{"formula": "Ni2Si", "sg": "Fm-3m, no. 225", "experiment": "Ni2Si (P63/mmc): volume = 10.51 Å³/atom (diffraction)", "xc": "DFT-PBEsol", "volume [Å³ per atom]": 12.1}
{"formula": "CaF2-type NiSi2", "case": "-0.75% biaxial strain in the (110) plane", "experiment": "unstrained NiSi2 (Fm-3m): density = 4.83 g/cm³", "xc": "DFT (r2SCAN)", "density [g/cm³]": 4.933, "mean distance to the nearest neighbour [Å]": 2.318, "shortest distance from Ni to its first shell of neighbours [Å]": 2.318, "longest distance from Ni to its first shell of neighbours [Å]": 2.330, "strain normal to the (110) plane [%]": 0.615}
{"formula": "Ga3InS6", "sg": "R3", "xc": "r2SCAN+D3(BJ)", "remark": "doubtful: it includes the strain energy of another functional's geometry", "formation energy [eV per atom]": -0.75}
{"formula": "ordered SrScIn0.75Ga0.25", "sg": "I4mm, no. 107", "case": "-2% uniaxial strain along [110]", "xc": "DFT (r2SCAN)", "remark": "without LO-TO splitting", "highest zone-center phonon frequency [cm⁻¹]": 234}
{"formula": "YWN3", "sg": "R3c, no. 161", "case": "at 10 GPa", "xc": "DFT (r2SCAN)", "static dielectric constant": 74.2}
{"formula": "Sr2Au3Ge", "sg": "R-3m, no. 166", "xc": "HISS", "lowest optical phonon at the zone centre (negative if imaginary) [cm⁻¹]": 31.26}
{"formula": "Mg3Zn3GeO8", "sg": "C2/m, no. 12", "xc": "DFT (r2SCAN)", "highest zone-centre vibration of the computed cell [cm⁻¹]": 619.1, "energy of mixing from Mg6GeO8 and Zn6GeO8 in the Fm-3m structure [meV/atom]": -2.240}
{"formula": "ordered SnTe0.75Se0.25", "sg": "C2, no. 5", "xc": "PET-OMat-S (machine-learned potential)", "lowest optical phonon at the zone centre (negative if imaginary) [cm⁻¹]": -49.03}
{"formula": "Sc2Mn2CoNi3", "sg": "Fmmm", "xc": "hybrid DFT (HSE06)", "density of states within about 0.2 eV of the Fermi level [states/eV per atom]": 0.187, "spin polarisation near the Fermi level [%]": 42.23, "largest spin moment on one atom [μB]": 4.137}
{"formula": "MoCu3", "sg": "Pmmn, no. 59", "xc": "DFT (r2SCAN)", "formation energy [eV per atom]": 0.36}
{"formula": "ordered VS1.5Se0.5", "sg": "Pm, no. 6", "xc": "PBEsol+DMFT", "largest lasting moment of a d shell in the paramagnet [μB]": 0.493, "largest instantaneous moment of a d shell [μB]": 1.822, "mass enhancement of the quasiparticles": 1.501}
{"formula": "Ag2HgGeTe2Se2", "sg": "C2, no. 5", "xc": "mBJ", "hole mass (harmonic mean over directions) [m_e]": 1.247}
{"formula": "HfTe2", "sg": "P63mc", "case": "+1% biaxial strain in the (0001) plane", "xc": "rev-vdW-DF2", "theoretical band gap [eV]": 0.00}
{"formula": "PbSnS2", "sg": "P63mc", "experiment": "PbSnS2 (Pnma): optical gap = 1.05 eV", "xc": "vdW-DF-cx", "theoretical band gap [eV]": 0.66}
{"formula": "MgNiO2", "sg": "Pmmm", "case": "-1.5% uniaxial strain along [001]", "xc": "mBJ", "largest spin moment on one atom [μB]": 1.720}
{"formula": "Ca3CdO4", "sg": "Pmmm, no. 47", "xc": "DFT (r2SCAN)", "longest distance from O to its first shell of neighbours [Å]": 2.399}
{"formula": "L12 Ni3Mn", "case": "on the lattice of Ni3Pd", "experiment": "unstrained Ni3Mn (Pm-3m): ordered moment = 3.18 μB (for Mn, ordered alloy, average Mn moment)", "xc": "DFT-PBEsol", "density of states within about 0.2 eV of the Fermi level [states/eV per atom]": 1.087, "spin polarisation near the Fermi level [%]": 1.23, "largest spin moment on one atom [μB]": 3.240}
{"formula": "ZrTiSe2Te2", "sg": "P3m1", "case": "-1% uniaxial strain along [11-20]", "xc": "r2SCAN+D3(BJ)", "volume [Å³ per atom]": 26.3}
{"formula": "SrMg2Ti2O7", "sg": "Imm2, no. 44", "case": "at 8 GPa", "xc": "hybrid DFT (HSE06)", "theoretical smallest direct gap [eV]": 4.484}
{"formula": "AgCoSeS", "sg": "Cm, no. 8", "xc": "r2SCAN+rVV10", "formation energy [eV per atom]": -0.35}
{"formula": "BaGa2Ge2", "sg": "I4/mmm", "case": "on the lattice of BaSn2Ge2", "xc": "LDA (VWN)", "density of states within about 0.2 eV of the Fermi level [states/eV per atom]": 0.612}
{"formula": "Mg5Pd", "sg": "P-62m, no. 189", "xc": "DFT (r2SCAN)", "volume [Å³ per atom]": 19.4}
{"formula": "WCu5", "sg": "R32, no. 155", "xc": "SevenNet-0 (machine-learned potential)", "lowest optical phonon at the zone centre (negative if imaginary) [cm⁻¹]": 53.09}
{"formula": "IrPd3", "sg": "I4/mmm, no. 139", "xc": "DFT (r2SCAN)", "density of states within about 0.2 eV of the Fermi level [states/eV per atom]": 1.516, "mean Fermi velocity [10⁵ m/s]": 2.805, "Drude plasma energy (mean over directions) [eV]": 5.316, "Drude plasma energy (in the basal plane) [eV]": 5.907, "Drude plasma energy (along c) [eV]": 3.875, "resistivity times mean free path, ρλ (mean over directions) [10⁻¹⁶ Ω m²]": 7.480}